First-principles data

DFT-r2SCAN predicts that TaNbP2 (Pc) has a density of 8.801 g/cm³, a mean distance to the nearest neighbour of 2.531 Å, a lattice constant a of 4.710 Å, a lattice constant b of 4.710 Å, a lattice constant c of 6.179 Å and a β of the conventional cell of 112.4 °.

DFT-PBEsol gives MoCrW2O12 (Amm2) a density of 5.402 g/cm³, a mean distance to the nearest neighbour of 1.769 Å, a lattice constant a of 7.378 Å, a lattice constant b of 7.425 Å, a lattice constant c of 7.942 Å and a mean distance from Mo to its 5 nearest neighbours of 1.859 Å.

DFT-PBEsol predicts that Tl2Ga2Se2TeS (Fmm2) has a density of 6.931 g/cm³, a mean distance to the nearest neighbour of 2.607 Å, a lattice constant a of 6.401 Å, a lattice constant b of 11.45 Å, a lattice constant c of 11.32 Å and a mean distance from Te to its 2 nearest neighbours of 2.638 Å.

DFT-PBEsol predicts that SnZrSr2O6 (C2/m) has a density of 5.931 g/cm³, a mean distance to the nearest neighbour of 2.151 Å, a lattice constant a of 9.937 Å, a lattice constant b of 5.756 Å, a lattice constant c of 5.782 Å and a β of the conventional cell of 125.5 °.

DFT-PBEsol predicts that Ru3LaSiGe (P6_3/mmc) has a density of 8.956 g/cm³, a mean distance to the nearest neighbour of 2.587 Å, a lattice constant a of 5.606 Å, a lattice constant c of 7.396 Å, a mean distance from Ge to its 6 nearest neighbours of 2.457 Å and a mean distance from Si to its 6 nearest neighbours of 2.457 Å.

DFT-PBEsol predicts that Ag3PS3 (R3c) has a density of 5.343 g/cm³, a mean distance to the nearest neighbour of 2.264 Å, a lattice constant a of 10.38 Å, a lattice constant c of 9.010 Å and a mean distance from P to its 3 nearest neighbours of 2.155 Å.

DFT-PBE predicts that Al4Co3Ru (Im-3m) has a density of 6.586 g/cm³, a mean distance to the nearest neighbour of 2.509 Å, a lattice constant a of 5.794 Å, a mean distance from Ru to its 8 nearest neighbours of 2.509 Å and a mean distance from Co to its 8 nearest neighbours of 2.509 Å.

DFT-PBE predicts that Pt3PdGe2Si2 (Pm) has a density of 11.52 g/cm³, a mean distance to the nearest neighbour of 2.455 Å, a lattice constant a of 5.738 Å, a lattice constant b of 3.670 Å, a lattice constant c of 6.115 Å and a β of the conventional cell of 90.31 °.

DFT-PBE gives zinc metagermanate (ZnGeO3) (C2/c) a density of 4.917 g/cm³, a mean distance to the nearest neighbour of 1.813 Å, a lattice constant a of 10.24 Å, a lattice constant b of 9.557 Å, a lattice constant c of 5.507 Å and a β of the conventional cell of 111.1 °.

DFT-PBEsol predicts that AlIn3P2Sb2 (Fmm2) has a density of 4.964 g/cm³, a mean distance to the nearest neighbour of 2.538 Å, a lattice constant a of 8.580 Å, a lattice constant b of 8.646 Å, a lattice constant c of 12.21 Å and a mean distance from In to its 4 nearest neighbours of 2.685 Å.

DFT-PBEsol predicts that Ga2Sc4YN7 (Cm) has a density of 5.287 g/cm³, a mean distance to the nearest neighbour of 2.118 Å, a lattice constant a of 10.65 Å, a lattice constant b of 3.206 Å, a lattice constant c of 9.347 Å and a β of the conventional cell of 94.90 °.

DFT-PBEsol predicts that ZnGeTe3 (Pm) has a density of 6.284 g/cm³, a mean distance to the nearest neighbour of 2.721 Å, a lattice constant a of 9.702 Å, a lattice constant b of 4.156 Å, a lattice constant c of 13.65 Å and a β of the conventional cell of 90.85 °.

DFT-PBEsol predicts that ZrHfCo4Ge4 (Cmmm) has a density of 9.323 g/cm³, a mean distance to the nearest neighbour of 2.410 Å, a lattice constant a of 5.339 Å, a lattice constant b of 9.950 Å, a lattice constant c of 5.338 Å and a mean distance from Ge to its 5 nearest neighbours of 2.307 Å.

DFT-PBEsol predicts that Pb3Ni4Hf4Si (P-43m) has a density of 12.16 g/cm³, a mean distance to the nearest neighbour of 2.566 Å, a lattice constant a of 6.022 Å, a mean distance from Si to its 4 nearest neighbours of 2.479 Å and a mean distance from Pb to its 4 nearest neighbours of 2.653 Å.

DFT-PBEsol gives NiMo3B3 (Cmcm) a density of 8.888 g/cm³, a mean distance to the nearest neighbour of 2.079 Å, a lattice constant a of 3.167 Å, a lattice constant b of 8.372 Å, a lattice constant c of 10.68 Å and a mean distance from Ni to its 4 nearest neighbours of 2.067 Å.

DFT-PBE gives Sn2Ca9GeO3 (P-3m1) a density of 3.566 g/cm³, a mean distance to the nearest neighbour of 2.603 Å, a lattice constant a of 6.810 Å, a lattice constant c of 8.334 Å, a mean distance from Sn to its 12 nearest neighbours of 3.412 Å and a mean distance from Ge to its 12 nearest neighbours of 3.389 Å.

DFT-r2SCAN predicts that Cu2CoS4 (Imma) has a density of 4.750 g/cm³, a mean distance to the nearest neighbour of 2.256 Å, a lattice constant a of 6.717 Å, a lattice constant b of 6.810 Å, a lattice constant c of 9.608 Å and a mean distance from Co to its 4 nearest neighbours of 2.251 Å.

DFT (LDA) gives Bi3Al4Ni8Sb (Cm) a density of 9.378 g/cm³, a mean distance to the nearest neighbour of 2.454 Å, a lattice constant a of 10.30 Å, a lattice constant b of 7.793 Å, a lattice constant c of 7.777 Å and a β of the conventional cell of 131.2 °.

DFT-PBEsol gives iron arsenic sulfide (FeAsS) (P2_1/c) a density of 6.491 g/cm³, a mean distance to the nearest neighbour of 2.224 Å, a lattice constant a of 5.661 Å, a lattice constant b of 5.593 Å, a lattice constant c of 5.684 Å and a β of the conventional cell of 112.2 °. As measured, FeAsS (P21/c) has a density of 6.1 g/cm³ (arsenopyrite, 298 K) and a = 5.761, b = 5.684, c = 5.767 Å (single crystal, 298 K, single-crystal X-ray diffraction, on the paper's own axes).

DFT-r2SCAN predicts that SrBa3H6N2Se12 (P-6) has a density of 4.270 g/cm³, a mean distance to the nearest neighbour of 1.907 Å, a lattice constant a of 8.554 Å, a lattice constant c of 9.091 Å, a mean distance from Ba to its 15 nearest neighbours of 3.555 Å and a mean distance from Sr to its 15 nearest neighbours of 3.483 Å.

DFT-r2SCAN gives Zn2ThLa3 (Fmm2) a density of 7.707 g/cm³, a mean distance to the nearest neighbour of 3.057 Å, a lattice constant a of 5.149 Å, a lattice constant b of 11.41 Å, a lattice constant c of 11.43 Å and a mean distance from Th to its 15 nearest neighbours of 3.674 Å.

DFT-PBE gives Mg3CdO4 (C2/m) a density of 4.888 g/cm³, a mean distance to the nearest neighbour of 2.165 Å and a mean distance from Cd to its 6 nearest neighbours of 2.356 Å.

DFT-PBEsol gives hafnium disulfide (HfS2) (Pca2_1) a density of 7.017 g/cm³, a mean distance to the nearest neighbour of 2.505 Å, a lattice constant a of 6.321 Å, a lattice constant b of 5.978 Å, a lattice constant c of 6.077 Å and a mean distance from Hf to its 7 nearest neighbours of 2.587 Å. In the lab, HfS2 (P-3m1) shows a density of 6.03 g/cm³.

DFT-PBEsol predicts that FePdSn2Pb2 (C2) has a density of 10.79 g/cm³, a mean distance to the nearest neighbour of 2.827 Å, a lattice constant a of 8.717 Å, a lattice constant b of 6.634 Å, a lattice constant c of 5.672 Å and a β of the conventional cell of 130.2 °.